When a (11-20) slab of hexagonal KScO2 (space group No. 194) (6.4 Å thin film) is calculated with DFT-HSE06, the surface energy is 0.91 J/m2.
When a (11-20) slab of rhombohedral Ge9C (space group No. 160) (7.8 Å thin film) is calculated with DFT (LDA), the density of states within about 0.2 eV of the Fermi energy is 0.243 states/eV per atom.
We ran r2SCAN+rVV10 on RuNiSi (space group P3m1) and found that its density of states within about 0.4 eV of the Fermi energy is 0.562 states/eV per atom.
When a neutral Cu-site vacancy (V_{Cu}) in tetragonal HfPt6Cu (space group No. 123) (supercell size: 32 atoms, reference: pure elements) is calculated with DFT-PBEsol, the E_form is 1.20 eV.
We ran MACE-MPA-0 (machine-learned potential) on neutral antisite Au on the Zr sublattice (Au_{Zr}) in trigonal Zr3RhNiAuZn3 (space group No. 143) (supercell size: 27 atoms, reference: pure elements) and found that its E_form is 1.34 eV.
When an Al-for-Ge substitution (Al_{Ge}) in monoclinic Sc4GeS2 (space group No. 11) (site fraction 1/4) is calculated with DFT-r2SCAN, the density of states within about 0.4 eV of the Fermi energy is 0.610 states/eV per atom.
We ran optPBE-vdW on a (10-11) slab of rhombohedral Ir3Sn4 (space group No. 166) (10.7 Å thin film) (remark: doubtful: it includes the strain energy of another functional's geometry) and found that its surface energy is 1.05 J/m2.
When cubic MgCu6O8 (space group No. 225) is calculated with DFT-PBEsol, the density of states within about 0.4 eV of the Fermi energy is 0.453 states/eV per atom.
When neutral antisite Zn on the Cd sublattice (Zn_{Cd}) in orthorhombic ordered Cd0.25Zn0.75Se (space group No. 25) (32-atom host supercell) is calculated with DFT-HSE06, the calculated maximum gap around the Fermi energy is 2.091 eV and the calculated energy gap between occupied and unoccupied states is 2.091 eV. Experimentally, Cd0.25Zn0.75Se (alloy, F-43m) has a band gap of 2.46 eV (film, 15 K, photoluminescence).
We ran DFT-PBEsol on tetragonal Ba2CaTcO6 (space group No. 87) and found that its density of states within about 0.4 eV of the Fermi energy is 0.508 states/eV per atom.
We ran DFT-r2SCAN on Mg8NiPd5Cu2 (space group P2/m) and found that its enthalpy of formation is -0.47 eV per atom.
When monoclinic MgBe2S3 (space group No. 9) is calculated with evGW0@PBEsol, the calculated minimum direct band gap is 4.691 eV.